{"compound": "LiMgGaAlPbBi", "space_group": "Pm", "method": "r2SCAN", "atomic volume [Å3/atom]": 24}
{"compound": "Mn3GaN (manganese gallium nitride)", "space_group": "Cmcm", "method": "r2SCAN", "B_0 [GPa]": 107}
{"compound": "Nb2N (niobium subnitride)", "space_group": "Pnnm", "experiment": "Nb2N (hexagonal, P63/mmc): density = 8.3 g/cm³", "method": "r2SCAN", "theoretical density [g/cm^3]": 8.22, "cohesive energy [eV/atom]": 6.90, "N(E_F) [per eV per atom]": 0.455}
{"compound": "Pb5HfO8", "space_group": "P2/m", "method": "r2SCAN+rVV10", "atomic volume [Å3/atom]": 18}
{"compound": "SrCd2Sb2", "space_group": "P-3m1", "experiment": "volume = 30.04 Å³/atom (diffraction)", "method": "r2SCAN+rVV10", "atomic volume [Å3/atom]": 30}
{"compound": "TbCrO3 (terbium orthochromite)", "space_group": "Pnma", "method": "r2SCAN", "largest altermagnetic band splitting [eV]": 0.14, "average altermagnetic spin splitting [eV]": 0.017, "energy of the lowest non-altermagnetic order relative to the lowest altermagnetic order [meV per magnetic atom]": 4.8}
{"compound": "Ta3Fe2Si", "space_group": "C2", "method": "r2SCAN", "atomic volume [Å3/atom]": 14}
{"compound": "Sr7Sn(BO3)6(11-20) surface", "space_group": "R-3", "method": "r2SCAN", "surface energy γ [J m-2]": 0.9}
{"compound": "Mg3Sc2Si3O12", "space_group": "Ia-3d", "method": "r2SCAN", "magnetization M [Bohr magnetons per atom]": 0.0}
{"compound": "YBeBO4", "space_group": "I-4", "method": "r2SCAN", "magnetization M [Bohr magnetons per atom]": 0.0}
{"compound": "ScFeAl", "space_group": "Imma", "method": "r2SCAN", "largest local moment [Bohr magnetons]": 2.45, "J_s [T]": 0.39, "absolute DOS spin polarization at E_F [%]": 31, "energy of the lowest non-ferromagnetic order relative to the ferromagnetic state [meV per magnetic atom]": 33}
{"compound": "SrCa3Cr4O8", "space_group": "P4/mmm", "system": "transition: Néel", "method": "HSE06 fit to orders", "mean-field Néel temperature T_N from HSE06 energy mapping [K]": 1230, "Curie-Weiss temperature from HSE06 energy mapping [K]": -1502, "HSE06 spin-wave bandwidth from exchange constants fitted to magnetic orderings [meV]": 152, "magnon velocity from HSE06 energy mapping [km/s]": 56.1}